First-principles data

Compound; Symmetry; Case; Method; Remark; Volume [Å³/atom]; measured
CoCuAl5; Cm; +1.2% uniaxial strain along [010]; MACE-MPA-0 (machine-learned potential); -; 14; -
3R-molybdenum diselenide; R3m; under biaxial strain of -0.75% in the (0001) plane; GFN1-xTB (tight binding); doubtful: it relaxed to a cell whose proportions differ from the given one's by over 8%; 20; -
trigonal Sn3S2Se; P-3m1; -; r²SCAN; -; 25; -
tetragonal ScNbO4 (scandium niobate); P-4m2; at 20 GPa; GGA-PBE; -; 10; -
hexagonal CoCuSn2; P-6m2; -; GGA-PBEsol; -; 17; -
tetradymite-type Sb2SeTe2; -; -; PBE+D3(BJ); -; 30; volume = 30.32 Å³/atom (302 K, diffraction)
tetragonal SrPbNbTiO6; I-4; -; DFT-LDA; -; 12; -
orthorhombic CdTiO3 (cadmium titanate); Imma; -; DFT-LDA; -; 11; CdTiO3 (Pna21): volume = 11.03 Å³/atom (diffraction)
rock-salt tin antimonide; Fm-3m; +1% uniaxial strain parallel to [001]; MACE-MPA-0 (machine-learned potential); -; 30; unstrained SnSb (Fm-3m): volume = 28.79 Å³/atom (diffraction)
orthorhombic Sn2GeC5; Pmm2; -; PET-OMAD-S (machine-learned potential); -; 15; -
double perovskite Ba2ZnMoO6; -; under biaxial strain of -2.25% in the (001) plane; GGA-PBEsol; -; 13; -
hexagonal close-packed zirconium; -; under biaxial strain of +2% in the (10-10) plane; EAM (force field); -; 24; unstrained Zr (P63/mmc): volume = 23.28 Å³/atom (diffraction)
orthorhombic PbCd4Se5; Imm2; -; PET-OMAD-S (machine-learned potential); -; 30; -
β-lithium aluminide; Fd-3m; under biaxial strain of -1% in the (111) plane; GGA-PBE; -; 16; -
rhombohedral Li3RuNi3O8; R-3m; -; GGA-PBE; -; 10; -
tetragonal Ca2BiTaO6; I4/m; at 10 GPa; DFT-LDA; -; 13; -
orthorhombic Ti2PdSi3; C222; -; r²SCAN; -; 15; -
hexagonal TiSiC2; P63mc; under biaxial strain of +3% in the (0001) plane; PET-MAD-S 1.6 (machine-learned potential); -; 12; -
orthorhombic GeV3C3Sn; Pmm2; at 6 GPa; GGA-PBEsol; -; 14; -
MnFeNi6; P4/mmm; +1% uniaxial strain along [001]; DFT-LDA; -; 10; -
monoclinic TaVSe5; Pm; at 1 GPa; GGA-PBEsol; -; 26; -
orthorhombic CdTiO2Cl2; Pmm2; -; PBE+D3(BJ); -; 18; -
tetragonal ordered Si0.5Sn0.5; I-4m2; at 4 GPa; GFN1-xTB (tight binding); -; 18; -
orthorhombic NbWMoSi6; Imm2; at 2 GPa; MACE-MPA-0 (machine-learned potential); -; 14; -
WMoP2Cl2; P-6m2; at 1.5 GPa; PBE+D3(BJ); -; 16; -
monoclinic ordered Ge0.25Si0.75O2; C2; under biaxial strain of +2% in the (001) plane; GGA-PBEsol; -; 15; -
cubic NiTi2; Fm-3m; -; MACE-MPA-0 (machine-learned potential); -; 16; NiTi2 (Fd-3m): volume = 14.94 Å³/atom (diffraction)
15R-zinc sulfide; -; at 3 GPa; PBE+D3(BJ); -; 19; ZnS (15-layer polytype, R3m) at ambient pressure: volume = 19.85 Å³/atom (diffraction)
trigonal ordered AlP0.5As0.5; P3m1; -; PBE+D3(BJ); -; 22; -
AgTe; Pnma; -3.6% biaxial strain in the (001) plane; GGA-PBE; -; 27; unstrained AgTe (Pnma): volume = 25.74 Å³/atom (diffraction)
h-boron nitride; -; at 2 GPa; DFT-LDA; -; 8; BN (P63/mmc) at ambient pressure: volume = 9.04 Å³/atom (diffraction)
trigonal Al3PAs2; P3m1; -; GFN1-xTB (tight binding); -; 22; -